{"compound": "PtNiGeSi", "space_group": "Pmn21", "method": "LDA", "DOS near EF (about ±0.2 eV) [states/eV per atom]": 0.261}
{"compound": "Ni", "space_group": "Fm-3m", "method": "GGA-PBE", "average volume per atom [A^3/atom]": 10.9, "expt.": "volume 10.94 Å³/atom (293 K, diffraction)"}
{"compound": "Sr₂ZrHfO₆", "space_group": "No. 8", "method": "SevenNet-l3i5 (machine-learned potential)", "remark": "doubtful; without LO-TO splitting", "top zone-centre optical mode [cm⁻¹]": 747}
{"compound": "RbAu3Se2", "space_group": "P-3m1", "system": "+1.5% uniaxial strain along [0001], other dimensions held", "method": "GLLB-SC", "calculated Eg [eV]": 3.62}
{"compound": "dhcp Co", "space_group": "P63/mmc", "method": "GGA-PBEsol", "density ρ [g/cm3]": 9.454, "average distance from each atom to its closest neighbor [angstrom]": 2.441, "lattice parameter a [angstrom]": 2.452, "cell parameter along the c axis [angstrom]": 7.953, "mean Co-site bond distance (CN = 12) [angstrom]": 2.446, "expt.": "Co (hexagonal, P63/mmc): density 8.83 g/cm³"}
{"compound": "ordered HfSe₁.₅S₀.₅", "system": "2D sheet", "method": "GGA-PBE", "directional harmonic mean hole mass ⟨1/mh*⟩⁻¹ [m0]": 0.186}
{"compound": "MgCu₃O₄", "space_group": "No. 215", "system": "under 4 GPa", "method": "CHGNet 0.3.0 (machine-learned potential)", "average volume per atom [A^3/atom]": 11.4}
{"compound": "Cd2SSe", "space_group": "I212121", "method": "PET-OMAD-S (machine-learned potential)", "formation energy from the elements [eV atom⁻¹]": -0.60}
{"compound": "Al₄ZrC₄", "space_group": "No. 164", "system": "uniaxially strained by -2% along [1-100]", "method": "GGA-PBE", "average volume per atom [A^3/atom]": 11.8}
{"compound": "zinc-blende ZnSe", "system": "-2% (001) biaxial strain", "method": "PET-OMat-S+D3(BJ) (machine-learned potential)", "strain energy per atom [meV/atom]": 4.412, "average in-plane stress (σxx + σyy)/2 (tensile > 0) [GPa]": -1.591}
{"compound": "CoAgCu2", "space_group": "P2", "method": "MACE-MPA-0 (machine-learned potential)", "average volume per atom [A^3/atom]": 13.4}
{"compound": "Sr₂Hg₄CdIn", "space_group": "No. 166", "method": "GGA-PBEsol", "DOS near EF (about ±0.2 eV) [states/eV per atom]": 0.421}
{"compound": "BaSrTi₂O₆", "space_group": "No. 123", "method": "GW (G0W0@PBE)", "calculated Eg [eV]": 3.07, "expt.": "Ba0.5Sr0.5TiO3 (alloy, Pm-3m): optical gap 3.05 eV (film, spin-coated at 5500 rpm on Si(100), annealed 850 C, reflectance Tauc plot)"}
{"compound": "Sc₂InN₃", "space_group": "No. 164", "method": "GGA-PBEsol", "effective mass of electrons [m0]": 0.34}
{"compound": "ReSSe", "space_group": "No. 164", "method": "MS2", "remark": "doubtful: it includes the strain energy of another functional's geometry", "formation energy from the elements [eV atom⁻¹]": -0.15}
{"compound": "NiAs-type NiBi", "space_group": "No. 194", "system": "uniaxially strained by -2% along [0001]", "method": "GGA-PBEsol", "DOS near EF (about ±0.2 eV) [states/eV per atom]": 0.629, "average vF [10⁵ m/s]": 6.367, "strain energy per atom [meV/atom]": 2.332, "applied uniaxial stress (σ > 0 for tension) [GPa]": -2.142}
{"compound": "GeSSe", "space_group": "No. 156", "system": "uniaxially strained by +1% along [11-20]", "method": "PBE+D3(BJ)", "lattice parameter a [angstrom]": 3.500, "cell parameter along the c axis [angstrom]": 11.71, "density ρ [g/cm3]": 4.877, "average distance from each atom to its closest neighbor [angstrom]": 2.488, "shortest bond length from S to its first coordination sphere [angstrom]": 2.433, "longest S bond length in the first coordination shell [angstrom]": 2.457, "expt.": "unstrained GeSSe (β): density 3.6 g/cm³ (phase obtained by shock compression)"}
{"compound": "YCl₃", "space_group": "No. 176", "system": "uniaxially strained by -0.8% along [0001]", "method": "GGA-PBEsol", "effective mass of electrons [m0]": 1.18}
{"compound": "PbSnSSe", "space_group": "No. 25", "method": "GGA-PBEsol", "average volume per atom [A^3/atom]": 26.5}
{"compound": "MnZn₃", "space_group": "No. 123", "method": "GGA-PBE", "average volume per atom [A^3/atom]": 13.8, "expt.": "MnZn3 (Pm-3m): volume 14.38 Å³/atom (diffraction)"}
{"compound": "CoFeN₂", "space_group": "No. 115", "system": "+1.6% (001) biaxial strain", "method": "PET-OMat-S (machine-learned potential)", "average volume per atom [A^3/atom]": 9.6}
{"compound": "HfPtSe₄", "space_group": "No. 12", "system": "+2% biaxial strain in (100), no Poisson relaxation", "method": "r2SCAN+rVV10", "strain energy per atom [meV/atom]": 7.738, "average in-plane stress (σxx + σyy)/2 (tensile > 0) [GPa]": 2.584}
{"compound": "AgInAsI", "space_group": "No. 160", "system": "-3% (11-20) biaxial strain", "method": "SevenNet-l3i5 (machine-learned potential)", "strain energy per atom [meV/atom]": 10.64, "average in-plane stress (σxx + σyy)/2 (tensile > 0) [GPa]": -1.725}
{"compound": "NbTaSi2", "space_group": "P4/mmm", "system": "on the lattice of HfTaSi2", "method": "GGA-PBEsol", "Debye temperature (elastic) [K]": 353.3}